compound  symmetry  method  remark  result  experiment
orthorhombic CsNiO₂  Cmce  r2SCAN+U  -  maximum atomic magnetic moment μ_max 1.78 μ_B; magnetization 0.00 T; lowest energy among non-FM spin configurations, referenced to FM -139 meV per magnetic atom  -
WOI2  Pmmn  r2SCAN+rVV10  -  formation energy from the elements -0.87 eV/atom  -
Bi2NiO5  Pbam  r2SCAN+U+rVV10  -  net magnetization 0.00 μB per atom  -
tetragonal F₃Pb₂  P4/nmm  r2SCAN+rVV10  -  ρ_calc 8.57 g/cm3; decomposition energy (negative if stable) 194 meV atom⁻¹; atomization energy per atom 3.91 eV/atom; N(E_F) 0.18 per eV per atom  -
tetragonal CuO₃Si  P4/m  r2SCAN+U+rVV10  -  calculated minimum direct band gap 2.89 eV  CuO3Si (dehydrated dioptase, R-3): band gap 3.52 eV (powder, 300 K, UV-VIS reflectance)
orthorhombic AgBi₂RbSn  Pmc2₁  r²SCAN  -  formation energy from the elements -0.12 eV/atom  -
cubic FeRuSiTc  F4̄3m  r²SCAN  -  net magnetization 0.00 μB per atom  -
triclinic MgSO₃·5H₂O  P1̄  r2SCAN+rVV10  -  modulus of elasticity in shear 17 GPa; elastic modulus (E) 45 GPa  -
YSc2N3  P-3m1  G₀W₀@r2SCAN  -  smallest vertical gap minus band gap by single-shot GW on r2SCAN orbitals 0.81 eV  -
rhombohedral Al₂AsAu₅Sr  R3m  GGA-PBEsol  -  ρ_calc 11.02 g/cm3; N(E_F) 0.28 per eV per atom  -
rhombohedral Ac₂BaNi₂O₁₂PbRu₂  R3̄  r²SCAN  -  ρ_calc 8.60 g/cm3; atomization energy per atom 5.49 eV/atom  -
rhombohedral As₂Co₃O₈  R3̄m  r2SCAN+U  the crystal is unstable  O₂ release energy 3.30 eV per molecule  -